Computed values

- VAu5As [P4/mmm]: HSE06 (remark: not the ground state) density of electronic states g(E) within roughly 0.2 eV on either side of the Fermi level 0.370 states/eV per atom, electron spin polarization in an energy window around EF 14.37 %, max. atomic spin moment ms 2.643 μB
- W2Ge [P-31m]: LAK density of electronic states g(E) within roughly 0.2 eV on either side of the Fermi level 0.428 states/eV per atom
- RuPd3Ge4 [Pm], +1% biaxial strain in the (001) plane: LDA density of electronic states g(E) within roughly 0.2 eV on either side of the Fermi level 0.390 states/eV per atom
- PtCo3 [Imm2]: r²SCAN density of electronic states g(E) within roughly 0.2 eV on either side of the Fermi level 0.791 states/eV per atom, average electron speed at the Fermi level 3.754 10⁵ m/s, electron spin polarization in an energy window around EF -62.91 %, max. atomic spin moment ms 1.999 μB, orbital moment m_orb of the most strongly magnetic element 0.085 μB
- MnPd2Co3 [C2/m]: HSE06 density of electronic states g(E) within roughly 0.2 eV on either side of the Fermi level 0.265 states/eV per atom, electron spin polarization in an energy window around EF -20.71 %, max. atomic spin moment ms 4.256 μB
- YNi2B2 [Fddd]: r2SCAN+SOC density of electronic states g(E) within roughly 0.2 eV on either side of the Fermi level 0.503 states/eV per atom
- uranium antimonide [P63/mmc], initialized in the NiAs-type phase: PBEsol density of electronic states g(E) within roughly 0.2 eV on either side of the Fermi level 2.319 states/eV per atom, average electron speed at the Fermi level 0.908 10⁵ m/s, electron spin polarization in an energy window around EF 78.86 %, arithmetic mean of the Voigt and Reuss shear moduli 29.42 GPa, aggregate Young's modulus Y (VRH) 77.63 GPa, max. atomic spin moment ms 2.273 μB [measured: USb (Fm-3m): ordered moment 2.73 μB (for U)]
- AlAuB4 [P6/mmm], at 6 GPa: PBEsol density of electronic states g(E) within roughly 0.2 eV on either side of the Fermi level 0.129 states/eV per atom
- FeCo3Pt [P21/m], external pressure of 4 GPa: r²SCAN density of electronic states g(E) within roughly 0.2 eV on either side of the Fermi level 0.720 states/eV per atom, electron spin polarization in an energy window around EF -57.99 %, max. atomic spin moment ms 3.078 μB
- BaPdAs [P-6m2]: LAK (remark: doubtful: the average over energy may be far from the value at the Fermi level itself, and can even change the other way) density of electronic states g(E) within roughly 0.2 eV on either side of the Fermi level 0.541 states/eV per atom
- TiCrIrZn [F-43m], -1% axial strain in the [001] direction: rSCAN density of electronic states g(E) within roughly 0.2 eV on either side of the Fermi level 0.093 states/eV per atom, electron spin polarization in an energy window around EF 38.91 %, max. atomic spin moment ms 2.946 μB
- MgRh4CoGa2 [P4/mmm]: r²SCAN (remark: doubtful: the run may have ended in a false, metastable or unconverged electronic or spin state) density of electronic states g(E) within roughly 0.2 eV on either side of the Fermi level 0.329 states/eV per atom, electron spin polarization in an energy window around EF -25.08 %, max. atomic spin moment ms 2.288 μB
- V2Pt3Zn [P4/mmm], biaxially strained by +1.6% in the (110) plane: PBEsol density of electronic states g(E) within roughly 0.2 eV on either side of the Fermi level 0.589 states/eV per atom, energy relative to the unstrained structure 6.112 meV/atom, average in-plane stress (tensile positive) 4.807 GPa
- Co3NiAl6 [Amm2], on the lattice of Ru3NiAl6: HSE06 density of electronic states g(E) within roughly 0.2 eV on either side of the Fermi level 0.136 states/eV per atom, electron spin polarization in an energy window around EF 37.40 %, max. atomic spin moment ms 1.522 μB
- Fe5Al3 [Cmmm], +0.75% axial strain in the [001] direction: r²SCAN (remark: doubtful: it relaxed to a cell whose proportions differ from the given one's by over 8%) density of electronic states g(E) within roughly 0.2 eV on either side of the Fermi level 0.654 states/eV per atom, electron spin polarization in an energy window around EF -42.33 %, max. atomic spin moment ms 2.772 μB, energy relative to the unstrained structure 0.311 meV/atom, uniaxial stress σ (positive in tension) 1.736 GPa
- TiPt2Al5 [I4/mmm]: LDA density of electronic states g(E) within roughly 0.2 eV on either side of the Fermi level 0.312 states/eV per atom
- Hf2LiNi3Al2 [P3m1]: PBEsol density of electronic states g(E) within roughly 0.2 eV on either side of the Fermi level 0.618 states/eV per atom
- YAgCuGa [F-43m]: LDA density of electronic states g(E) within roughly 0.2 eV on either side of the Fermi level 0.320 states/eV per atom, average electron speed at the Fermi level 7.187 10⁵ m/s
- Sc6TeSe [Amm2], biaxially strained by +2% in the (001) plane: PBEsol (remark: doubtful: the average over energy may be far from the value at the Fermi level itself, and can even change the other way) density of electronic states g(E) within roughly 0.2 eV on either side of the Fermi level 1.198 states/eV per atom
- fluorite-type neptunium dihydride, biaxially strained by +2.4% in the (001) plane: rVV10 (remark: not the ground state) density of electronic states g(E) within roughly 0.2 eV on either side of the Fermi level 1.290 states/eV per atom, average electron speed at the Fermi level 1.385 10⁵ m/s, electron spin polarization in an energy window around EF 70.97 %, max. atomic spin moment ms 3.103 μB, energy relative to the unstrained structure 3.562 meV/atom, average in-plane stress (tensile positive) 1.839 GPa
- Nb2MoSe2Te4 [P3m1]: vdW-DF-C09 density of electronic states g(E) within roughly 0.2 eV on either side of the Fermi level 0.792 states/eV per atom
- HfZrSnTe6 [P3m1]: LDA density of electronic states g(E) within roughly 0.2 eV on either side of the Fermi level 0.302 states/eV per atom
- cupric oxide [Fm-3m]: r²SCAN density of electronic states g(E) within roughly 0.2 eV on either side of the Fermi level 0.723 states/eV per atom, average electron speed at the Fermi level 4.687 10⁵ m/s, arithmetic mean of the Voigt and Reuss shear moduli 41.29 GPa, aggregate Young's modulus Y (VRH) 116.1 GPa, elastic constant C11 238.2 GPa, elastic constant C12 187.9 GPa [measured: CuO (C2/c): shear modulus 47 GPa (polycrystal, measured elastic data extrapolated to full density), Young's modulus 125 GPa (polycrystal, measured elastic data extrapolated to full density)]
- Y4PAsSb2 [P2/m], cell parameters taken from Sc4PAsSb2: r2SCAN-L density of electronic states g(E) within roughly 0.2 eV on either side of the Fermi level 0.142 states/eV per atom
- MgTiAg4 [Cmmm], -0.75% axial strain in the [100] direction: vdW-DF-cx density of electronic states g(E) within roughly 0.2 eV on either side of the Fermi level 0.485 states/eV per atom
- D019 Fe3Ge: MS2 density of electronic states g(E) within roughly 0.2 eV on either side of the Fermi level 0.487 states/eV per atom, electron spin polarization in an energy window around EF -15.17 %, max. atomic spin moment ms 2.246 μB [measured: ordered moment 2 μB (hexagonal kagome, Mn3Sn type, for Fe)]
- Hf5Ga2C3 [R-3m], +1.6% biaxial strain in the (10-10) plane, other dimensions held: PBEsol density of electronic states g(E) within roughly 0.2 eV on either side of the Fermi level 0.258 states/eV per atom, energy relative to the unstrained structure 9.121 meV/atom, average in-plane stress (tensile positive) 5.851 GPa
- Cu3Ir4 [I4/mmm]: LDA (VWN) density of electronic states g(E) within roughly 0.2 eV on either side of the Fermi level 0.846 states/eV per atom
- Ta2CrFeRu2 [C2/m], +4.5% axial strain in the [100] direction: LDA (VWN) density of electronic states g(E) within roughly 0.2 eV on either side of the Fermi level 1.208 states/eV per atom, electron spin polarization in an energy window around EF -12.27 %, max. atomic spin moment ms 1.427 μB
- Cr3Ir [Pm-3n], biaxially strained by +3% in the (001) plane: r2SCAN+rVV10 density of electronic states g(E) within roughly 0.2 eV on either side of the Fermi level 1.502 states/eV per atom, energy relative to the unstrained structure 33.68 meV/atom, average in-plane stress (tensile positive) 14.03 GPa
- yttrium dicarbide [C2/c]: PBEsol density of electronic states g(E) within roughly 0.2 eV on either side of the Fermi level 0.250 states/eV per atom, arithmetic mean of the Voigt and Reuss shear moduli 48.21 GPa, aggregate Young's modulus Y (VRH) 125.8 GPa, isotropic Poisson ratio (VRH) 0.304, longitudinal sound speed in the polycrystalline material 6.102 km s⁻¹, speed of sound (shear waves, polycrystal) 3.235 km s⁻¹
- La2Ni2SnSiAs2 [P4mm], biaxially strained by -1% in the (001) plane: HISS+SOC density of electronic states g(E) within roughly 0.2 eV on either side of the Fermi level 0.388 states/eV per atom